First-principles data

PBE+D4 gives α-cristobalite silicon(IV) oxide (+2% uniaxial strain along [110]) a computed min. direct gap of 5.380 eV. Experimentally, unstrained SiO2 (P42/mnm) has an optical gap of 8.75 eV (single crystal, 290 K, optical absorption threshold).
LDA gives hexagonal molybdenum mononitride (space group P63/mmc) (remark: doubtful: it includes the strain energy of another functional's geometry) a structural energy difference relative to the P63mc form of 6.03 meV/atom.